First-principles data

formula; symmetry; system; functional; cell volume per atom [Å³/atom]; experiment
orthorhombic Cs2P2SO5; Imm2; -; DFT (LDA); 21.3; -
tetragonal CaSnTe2; P4/mmm; -; DFT (r2SCAN); 32.5; -
trigonal BaTa2O6; P-31m; +1.5% (11-20) biaxial strain; DFT (r2SCAN); 15.9; -
trigonal Sc2GeSb2Te7; P-3m1; +2% (0001) biaxial strain; DFT (LDA); 29.3; -
tetragonal Ta2AgGa5; P4/mmm; -; hybrid DFT (HSE06); 16.3; -
orthorhombic GaAl3N4; Amm2; -0.5% (001) biaxial strain; DFT (r2SCAN); 10.6; -
scheelite-type ZrSiO4; -; -; MS-PBEl; 10.0; volume = 10.09 Å³/atom (diffraction)
monoclinic Sr2Ca2Cd2P2BiSb; Cm; -; hybrid DFT (HSE06); 29.0; -
trigonal Cd2HgZnTe4; P3m1; -; DFT-PBEsol; 32.6; -
triclinic In2LuAlSe5S; P1; -; MACE-MPA-0+D3(BJ) (machine-learned potential); 23.5; -
hexagonal Hf5Zn; P-62m; -; hybrid DFT (HSE06); 21.5; -
rhombohedral Mg2Hg3STe4; R3m; -; DFT (r2SCAN); 32.8; -
rhombohedral LaBiAl2O6; R3; +3% (0001) biaxial strain; DFT (LDA); 11.1; -
trigonal Rb2LiRhBr6; P-3m1; +2% strain applied along the [11-20] axis; SevenNet-0+D3(BJ) (machine-learned potential); 28.8; -
trigonal NiRu2Al3; P-3m1; -; DFT (r2SCAN); 12.7; -
tetragonal Ti2Si; I4/mcm; -; hybrid DFT (HSE06); 15.3; -
hcp Ag; -; -2% (11-20) biaxial strain; HSEsol; 16.6; unstrained Ag (P63/mmc): volume = 17.81 Å³/atom (diffraction)
A15 Nb3Pt; -; -; DFT-PBEsol; 16.9; volume = 16.96 Å³/atom (diffraction)
orthorhombic Cd2Mg2SSe3; Amm2; -; CAM-B3LYP; 26.7; -
orthorhombic Y2Se2Te; Immm; -; hybrid DFT (HSE06); 32.1; -
Al3GaSe8; P1; -; PET-OMat-S+D3(BJ) (machine-learned potential); 24.9; -
orthorhombic FeNO2F6; Cmmm; external pressure of 6 GPa; r2SCAN+D3(BJ); 10.2; -
orthorhombic Sc2Zr2SiGe3As4; Fmm2; -; HSE12s; 18.7; -
hexagonal Mn2N; P63/mmc; external pressure of 4 GPa; DFT (r2SCAN); 8.5; -
rhombohedral BeZn4SSe4; R3m; -; hybrid DFT (HSE06); 21.3; -
Pb4ZnS5; I-4m2; -; DFT (r2SCAN); 31.5; -
cubic Ni7Hg; Fm-3m; -; OFR2; 11.6; -
wurtzite MgSe; P63mc; +0.75% uniaxial strain along [11-20]; SevenNet-0+D3(BJ) (machine-learned potential); 26.0; -
Y2SeS; R3m; -; DFT (r2SCAN); 22.7; -
hexagonal SiC; P-6m2; -3% strain applied along the [0001] axis; r2SCAN+rVV10; 13.6; unstrained SiC (R3m): volume = 10.33 Å³/atom (diffraction)
trigonal RhPd; P3m1; -; DFT-PBEsol; 14.0; -
V2Si; I4/mcm; -; DFT (r2SCAN); 13.1; -